First-principles data

According to r2SCAN, AgAuPdSn intermetallic (No. 156) has a lattice constant a of 3.147 angstrom, a unit cell dimension c of 8.703 angstrom, a crystallographic density Dx of 11.79 g/cc, a ⟨dNN⟩ of 2.762 angstrom and a closest atom–atom distance of 2.690 angstrom.
According to r2SCAN, sodium chromium selenide (NaCr5Se8) (No. 12) has a lattice constant a of 19.06 angstrom, a b-axis length of 3.665 angstrom and a unit cell dimension c of 8.986 angstrom.
According to r2SCAN, nickel substituting for aluminum in zinc-blende aluminum arsenide (1 of 16 replaced) has a lattice constant a of 5.664 angstrom, a mean dopant-site bond length (CN = 4) of 2.374 angstrom and a change in cell volume per atom of -0.746 %.
According to r2SCAN, Mg substituting for In (next to 2 As and 2 P) in In5P2As2Sb (Cm) (1 in 15) has a lattice constant a of 14.38 angstrom, a b-axis length of 4.267 angstrom, a unit cell dimension c of 10.60 angstrom, a mean dopant-site bond length (CN = 4) of 2.585 angstrom and a change in cell volume per atom of -0.560 %.
At the r2SCAN level, Rh substituting for Al in delafossite CuAlO2 (R-3m) (1 in 7) shows a lattice constant a of 2.876 angstrom, a unit cell dimension c of 16.97 angstrom, a mean dopant-site bond length (CN = 6) of 2.033 angstrom and a change in cell volume per atom of 2.410 %.
According to r2SCAN, yttrium scandium indium nitride (Y4Sc3InN8) (No. 44) has a lattice constant a of 4.745 angstrom, a b-axis length of 4.750 angstrom and a unit cell dimension c of 18.85 angstrom.
According to r2SCAN, phosphorus substituting for sulfur in Al1 Cu1 S1 Se1 (No. 24) (1 of 8 replaced) has a lattice constant a of 5.432 angstrom, a b-axis length of 5.477 angstrom, a unit cell dimension c of 10.77 angstrom, a mean dopant-site bond length (CN = 4) of 2.269 angstrom and a change in cell volume per atom of 0.493 %.
At the PBEsol level, B2 S4 Sr1 (No. 148) shows a lattice constant a of 8.598 angstrom and a unit cell dimension c of 21.45 angstrom. Experiment gives it a = 8.605, c = 21.542 Å (diffraction).
At the PBEsol level, thallium palladium mercury chloride (Tl2PdHg2Cl8) (No. 12) shows a lattice constant a of 11.23 angstrom, a b-axis length of 6.664 angstrom and a unit cell dimension c of 9.675 angstrom. In experiments on Tl2PdHg2Cl8 (C2/m), a = 11.358 Å (on the paper's own axes).
At the PBEsol level, palladium substituting for copper in distrontium cuprate (No. 71) (1 of 5 replaced) shows a lattice constant a of 3.491 angstrom, a b-axis length of 3.919 angstrom, a unit cell dimension c of 12.53 angstrom, a mean dopant-site bond length (CN = 4) of 2.025 angstrom and a change in cell volume per atom of 0.732 %.
At the r2SCAN+D3(BJ) level, Ga2SeS (Pmn21) shows a lattice constant a of 3.669 angstrom, a b-axis length of 15.89 angstrom and a unit cell dimension c of 6.349 angstrom.
According to HSE06, magnesium cadmium zinc selenide (MgCd2Zn2Se5) (No. 160) has a lattice constant a of 4.186 angstrom, a unit cell dimension c of 51.56 angstrom, a crystallographic density Dx of 4.932 g/cc, a ⟨dNN⟩ of 2.539 angstrom and a closest atom–atom distance of 2.465 angstrom.
According to r2SCAN, Al substituting for Ge (site 4 of 4) in ZrMn6GaGe5 (P-6m2) (1 in 15) has a lattice constant a of 5.097 angstrom, a unit cell dimension c of 8.219 angstrom, a mean dopant-site bond length (CN = 8) of 2.709 angstrom and a change in cell volume per atom of 0.169 %.
At the r2SCAN level, zirconium oxide (Zr3O) (No. 167) shows a lattice constant a of 5.657 angstrom, a unit cell dimension c of 15.58 angstrom, a crystallographic density Dx of 6.684 g/cc, a ⟨dNN⟩ of 2.270 angstrom and a closest atom–atom distance of 2.270 angstrom. Experimentally, Zr3O (R-3c) has a = 5.63, c = 15.592 Å (diffraction).
At the HSE06 level, NaLiSeO4 (I-4) shows a lattice constant a of 5.241 angstrom, a unit cell dimension c of 7.665 angstrom, a crystallographic density Dx of 2.727 g/cc, a ⟨dNN⟩ of 1.791 angstrom and a closest atom–atom distance of 1.642 angstrom.
According to r2SCAN, arsenic substituting for antimony (site 3 of 7) in indium gallium antimonide (In2Ga5Sb7) (No. 8) (1 of 21 replaced) has a lattice constant a of 7.631 angstrom, a b-axis length of 4.404 angstrom, a unit cell dimension c of 25.36 angstrom, a mean dopant-site bond length (CN = 4) of 2.633 angstrom and a change in cell volume per atom of -1.290 %.
At the PBEsol level, nitrogen substituting for oxygen (site 1 of 4) in I2 O7 Ti1 (No. 36) (1 of 28 replaced) shows a lattice constant a of 10.24 angstrom, a b-axis length of 7.863 angstrom, a unit cell dimension c of 7.172 angstrom, a mean dopant-site bond length (CN = 2) of 1.938 angstrom and a change in cell volume per atom of -0.315 %.
According to r2SCAN, Ca3 In1 N1 Sb2 (No. 71) has a lattice constant a of 4.615 angstrom, a b-axis length of 4.727 angstrom and a unit cell dimension c of 15.93 angstrom.
According to HSE06, Al2 As1 Ga4 Sb5 (No. 5) has a lattice constant a of 13.57 angstrom, a b-axis length of 6.067 angstrom, a unit cell dimension c of 8.585 angstrom, a crystallographic density Dx of 5.038 g/cc, a ⟨dNN⟩ of 2.578 angstrom and an interaxial angle β in the conventional cell of 108.5 deg.
According to r2SCAN, SrCaAg intermetallic (No. 107) has a lattice constant a of 3.845 angstrom and a unit cell dimension c of 13.83 angstrom.
At the r2SCAN level, Pd7CuAs2 (I4/mmm) shows a lattice constant a of 3.973 angstrom and a unit cell dimension c of 19.87 angstrom.
According to r2SCAN, calcium tungstate (No. 15) has a lattice constant a of 7.414 angstrom, a b-axis length of 11.34 angstrom and a unit cell dimension c of 5.243 angstrom.
At the r2SCAN level, Ca6Mg5Al intermetallic (No. 71) shows a lattice constant a of 5.531 angstrom, a b-axis length of 7.882 angstrom, a unit cell dimension c of 16.61 angstrom, a crystallographic density Dx of 1.784 g/cc, a ⟨dNN⟩ of 3.342 angstrom and a closest atom–atom distance of 3.294 angstrom.
At the r2SCAN level, bromine substituting for tellurium (site 1 of 4) in Cd4 Mg1 Se1 Te4 (No. 8) (1 of 12 replaced) shows a lattice constant a of 15.15 angstrom, a b-axis length of 4.597 angstrom, a unit cell dimension c of 11.18 angstrom, a mean dopant-site bond length (CN = 4) of 2.957 angstrom and a change in cell volume per atom of 0.975 %.